Computed values

rhombohedral Hf3S5Se (R3); HSE06+D3(BJ); bulk modulus: 45 GPa
monoclinic MgBe3H4F4 (C2); DFT-r2SCAN (remark: doubtful); hole mass (harmonic mean over directions): 4.096 m_e
monoclinic HfZrS3Se (Pm); HSE06+D3 (remark: without LO-TO splitting); highest zone-center phonon: 326 cm-1
monoclinic Sr2ZnO2Br2 (C2/m), (100) biaxial strain, ε = +0.5%; B3LYP+SOC; calculated band gap: 5.4 eV
orthorhombic La3As2S (Immm); DFT-PBEsol; elastic Debye temperature: 295.2 K
orthorhombic ordered SiSe1.5S0.5 (Fmm2); DFT-r2SCAN (remark: doubtful: it relaxed to a cell whose proportions differ from the given one's by over 8%); lowest optical phonon at the zone centre (negative if imaginary): -245.0 cm⁻¹
tetragonal LiCa2AsO (P4/mmm); TASK; hole mass (harmonic mean over directions): 0.249 m_e
hexagonal TaRhCo (P63/mmc), (0001) biaxial strain, ε = +1.5%; MACE-MPA-0 (machine-learned potential); energy relative to the unstrained cell: 10.76 meV/atom; mean in-plane stress, positive in tension: 7.965 GPa
tetragonal MoPt2Zn (P4/mmm); DFT-PBEsol (remark: without LO-TO splitting); highest zone-center phonon: 234 cm-1
rhombohedral cuprous hexafluoroantimonate (R-3); DFT-PBEsol; calculated band gap: 0.0 eV
zinc aluminate spinel, -1.5% [110] uniaxial strain; DFT-r2SCAN; lowest optical phonon at the zone centre (negative if imaginary): 192.1 cm⁻¹
monoclinic AlInSSe2 (Cc); DFT-r2SCAN; mean distance from Al to its 4 nearest neighbours: 2.371 Å
Ga2Al2P3Sb (C2), at 6 GPa; BEEF-vdW (remark: without LO-TO splitting); highest zone-center phonon: 468 cm-1
cubic ordered Mg0.5Zn0.5Ag (Fm-3m); DFT-PBEsol; volume: 16 Å³/atom [experiment: volume = 16.78 Å³/atom (diffraction)]
orthorhombic Ba2Pd3Ga (Pmm2), cell parameters taken from Ba2Au3Ga; DFT-HSE06; density of states within about 0.2 eV of the Fermi level: 0.365 states/eV per atom
Li2ScTlS2Se2 (P1), -1.5% uniaxial strain along [010]; DFT-r2SCAN; volume: 25 Å³/atom
monoclinic dilead trioxide (P21/c), +1% [100] uniaxial strain; DD-RSH-CAM; calculated band gap: 2.4 eV
monoclinic cadmium metastannate (P21/m), -0.75% [010] uniaxial strain; WC; volume: 15 Å³/atom
tetragonal CaMo2O4 (I41/amd), +3.6% [100] uniaxial strain; r2SCANh; calculated band gap: 1.8 eV
trigonal SrMg2H6 (P-31m), (11-20) biaxial strain, ε = -1.5%; DFT-HSE06; lattice constant a: 5.095 Å; lattice constant c: 5.052 Å; density: 2.054 g/cm³; mean distance to the nearest neighbour: 1.985 Å; shortest distance from Sr to its first shell of neighbours: 2.402 Å; longest distance from Sr to its first shell of neighbours: 2.411 Å
orthorhombic CaAg2GeS4 (I222); SevenNet-0 (machine-learned potential); formation energy: -0.7 eV/atom
tetragonal ordered ZnSe0.75Te0.25 (I-42m); DFT-PBEsol; electron effective mass: 0.09 m_e
CaHfPt2 (P4/mmm), on the lattice of CaHfNi2; DFT-PBEsol; resistivity from phonons at 300 K (in the basal plane): 11.49 μΩ cm; resistivity from phonons at 300 K (along c): 14.82 μΩ cm; electron-phonon coupling constant λ: 0.357; electrons' mean free path at 300 K: 8.998 nm
chalcopyrite lithium indium ditelluride, (110) biaxial strain, ε = +2.4%; DFT-r2SCAN; calculated band gap: 1.8 eV [experiment: unstrained LiInTe2 (chalcopyrite, I-42d): band gap = 1.46 eV]